LAK predicts that CdSnO$_3$ (cadmium metastannate) (space group C2/m) (remark: doubtful) has a hole eff. mass (directional harmonic avg.) of 1.629 mₑ.
hybrid DFT (HSE06) predicts that the (001) face of Ru$_2$GeSi (space group P2$_1$) (thickness t = 9.7 Å) has an electron affinity of 4.51 eV.
DFT (LDA) predicts that a neutral Cl interstitial in Zn2NCl (space group P3m1) (under +2% of biaxial strain in the (0001) plane (on the ordered crystal's own axes), 36-atom cell, from the pure elements) (remark: doubtful: it includes the strain energy of another functional's geometry) has a formation enthalpy of 0.18 eV.
DFT-PBEsol gives cubic boron monoarsenide (space group F$\bar{4}$3m) a computed E$_g$ of 1.11 eV. Experimentally, BAs (F-43m) has a band gap of 1.82 eV (cubic (zinc blende), single crystal, 300 K, UV-visible absorption).
DFT-PBE predicts that a (100) film of WMoSi4 (about 8 Å thick ({001} on the underlying tetragonal axes), with As for the outermost Si) has a DOS near E$_F$ (about ±0.2 eV) of 0.713 states/eV per atom.
HSEsol predicts that a neutral vacant O site (site 1 of 3) in TiO$_2$ (titanium(IV) oxide) (space group C222$_1$) (36-atom simulation cell) has a computed widest gap in the density of states around E$_F$ of 3.003 eV and a computed E$_{LUMO}$ − E$_{HOMO}$ of 1.784 eV. When undoped TiO2 (anatase, I41/amd) is measured, the band gap is 3.23 eV.
HSE06@PBE predicts that a 2D form of Ga$_2$TeSe (space group R3m) (3L) has a computed direct band gap of 1.200 eV. As measured, GaTe0.5Se0.5 (alloy, monoclinic, C2/m) has a band gap of 1.8 eV (nanostructure, photoluminescence).
SCAN gives HfGeZrTiO$_8$ (space group I$\bar{4}$) an electron effective mass m* of 2.49 mₑ.
PET-OMat-S (machine-learned potential) gives the (110) face of zinc-blende gallium mononitride (space group F$\bar{4}$3m) (thickness t = 9.7 Å) an E$_{surf}$ of 1.74 J/m^2.
DFT-PBEsol gives the scandium aluminum nitride Sc$_2$AlN$_3$ (space group C2/m) an E$_{form}$ of -1.77 eV/atom.
DFT (LDA) predicts that Al$_{12}$SbP$_3$As$_8$ (space group Cm) has a computed E$_g$ of 1.39 eV.
DFT (LDA) gives the (11-20) surface of SrAgCuSi (space group R3m) (8.4 Å film) a DOS near E$_F$ (about ±0.2 eV) of 0.324 states/eV per atom.
DFT-PBE gives the (010) surface of WMoC (space group Pna21) (6.1 Å film) a computed E$_g$ of 0.00 eV.
DFT (r2SCAN) predicts that tetragonal Cu2CeSiGe (space group #107) has a magnetization M of 0.17 Bohr magnetons per atom.
DFT (r2SCAN) gives a (111) film of PtNi3 (about 8 Å thick) an electron work function of 4.83 eV.
SevenNet-l3i5+D3(BJ) (machine-learned potential) predicts that the indium aluminum oxide InAlO$_3$ (space group Imma) has a V/N of 10.1 Å³ per atom.